DFT results

formula, space group, system, expt., functional, remark, result
tetragonal VAg4O4, "I-4, No. 82", -0.5% biaxial strain in the (100) plane, -, PET-OMat-S (machine-learned potential), -, strain energy Es 0.197 meV/atom; mean biaxial stress (tension positive) -0.430 GPa
InGa2BN4, P3m1, at 8 GPa, -, PET-MAD-S 1.6 (machine-learned potential), -, mean atomic volume 10.6 Å³ per atom
cubic LuYO3, "Pm-3m, No. 221", -, -, TPSS, -, formation energy per atom -2.90 eV/atom
elpasolite YLiCs2Cl6, -, -, -, WC, doubtful, hole effective mass mh* harmonically averaged over directions 1.436 mₑ
Mo3ReS4Te4, Pm, -, -, rev-vdW-DF2, -, mean atomic volume 21.3 Å³ per atom
tetragonal TaInPb2O6, "P4/mmm, No. 123", -, -, r²SCAN+rVV10, -, mean atomic volume 13.7 Å³ per atom
orthorhombic Zn2HgSe3, "Immm, No. 71", at 5 GPa, -, PBEsol, -, longest Se bond length in the first coordination shell 2.793 angstrom; relative volume change -5.498 %
rhombohedral FeLaO3, "R-3c, No. 167", -, "FeLaO3 (orthorhombic perovskite, Pnma): saturation moment per atom 0.0088 μB (single crystal, in a saturating field, weak ferromagnetic moment of canted antiferromagnet, bulk)", RPBE, -, magnetic moment per atom 0.64 μ_B/atom
monoclinic SnGe3Si2P8, "Pm, No. 6", -, -, PBEsol, -, mean first-shell distance at the P site 2.320 angstrom
AlB3As4, Imm2, -, -, LDA, -, mean atomic volume 15.3 Å³ per atom
trigonal AlCu2ScO4, "P-3m1, No. 164", -, -, PBEsol, -, single-crystal elastic constant C33 476.8 GPa; single-crystal elastic constant C44 25.92 GPa; Poisson's ratio νH in the Hill approximation 0.342; longitudinal wave velocity of the polycrystalline aggregate 6.969 km/s; transverse acoustic velocity vT in polycrystalline form 3.415 km/s; ΘD (elastic) 509.2 K
rhombohedral ordered AlP0.5As0.5, "R3m, No. 160", -, -, PBE, without LO-TO splitting, maximum zone-center phonon frequency (no LO-TO splitting) 409 cm-1
tetragonal Zr2SrBaO6, "P4/mmm, No. 123", -, -, LDA, -, average electron effective mass 0.47 mₑ
trigonal In4Cu7Pd, "P-3m1, No. 164", -, -, r2SCAN, -, density of states N(E) averaged over approximately EF ± 0.4 eV 0.222 states/eV per atom
rhombohedral ordered Mg0.5Zn0.5Se, "R3m, No. 160", -, -, PBE, -, mean atomic volume 25.2 Å³ per atom
Pb2SSe, P4/mmm, -, -, PBEsol, -, relative energy E_rel (reference: Pmm2 structure) 0.00 meV/atom
rhombohedral GaP, "R-3m, No. 166", -0.5% biaxial strain in the (11-20) plane, "unstrained GaP (cubic, F-43m): static permittivity 11.1", PBEsol, doubtful, static dielectric constant 13.7
CsCl-type CuZr, -, +1.5% biaxial strain in the (001) plane, -, TPSS, -, density of states N(E) averaged over approximately EF ± 0.2 eV 1.368 states/eV per atom; average vF 2.975 10⁵ m/s
tetragonal PbGeTi2O6, "P4/mmm, No. 123", -, -, PBEsol, -, mean atomic volume 11.7 Å³ per atom
orthorhombic Bi2MgO5, "Cmcm, No. 63", -, -, LDA, -, calculated bandgap energy 0.00 eV
tetragonal Al2GaScN4, "P-42m, No. 111", -, -, PBEsol, -, mean atomic volume 11.6 Å³ per atom
zincblende GaSb, "F-43m, No. 216", "+3% uniaxial strain along [111], other dimensions held", -, PBEsol, -, strain energy Es 7.853 meV/atom; uniaxial stress σ (positive in tension) 2.898 GPa
tetragonal ordered Zr0.25Ti0.75Co, "P4/mmm, No. 123", -, -, PBE, -, formation energy per atom -0.35 eV/atom
rhombohedral TaSiC2, "R3m, No. 160", -, -, PBE+SOC, doubtful: it includes the strain energy of another functional's geometry, formation energy per atom 0.06 eV/atom
FeO, Fm-3m, started as R-3m, "ordered moment 4.03 μB (for Fe, for the composition Fe₀.₉₉O, at 8 K, by neutron diffraction, on a powder)", PBE, -, density of states N(E) averaged over approximately EF ± 0.2 eV 0.680 states/eV per atom; near-EF spin polarization -99.42 %; largest local magnetic moment (spin contribution) 3.618 Bohr magnetons; energy difference ΔE vs. the rock salt (B1) structure 0.03 meV/atom
rhombohedral GaBP2, "R3m, No. 160", -3% biaxial strain in the (0001) plane, -, PBEsol, -, strain energy Es 22.72 meV/atom; mean biaxial stress (tension positive) -7.825 GPa
BiInSe2Te, -, "sheet, -0.5% biaxial strain in its plane", -, PBE, "doubtful: the k-points may have missed a band edge, or a crossing of bands", VBM depth below vacuum 5.43 eV
beta-Ti, -, -, "volume 17.68 Å³/atom (298 K, diffraction)", r2SCAN, -, mean atomic volume 17.2 Å³ per atom
trigonal TiO2, "P3221, No. 154", -, "TiO2 (anatase, I41/amd): smallest direct gap 3.5 eV", HSE06, -, calculated smallest valence-to-conduction band gap at the same k-point 5.147 eV
orthorhombic PbCsBr3, "Amm2, No. 38", +1.2% uniaxial strain along [010], "unstrained PbCsBr3 (Pnma): volume 39.66 Å³/atom (293 K, diffraction)", PET-OMat-S (machine-learned potential), -, mean atomic volume 42.4 Å³ per atom
rhombohedral HgK4P2, "R-3m, No. 166", -, -, PBEsol, doubtful, static dielectric constant 8.5
In2Ag3Sn2, C2/m, -, -, PBE, -, formation energy per atom 0.03 eV/atom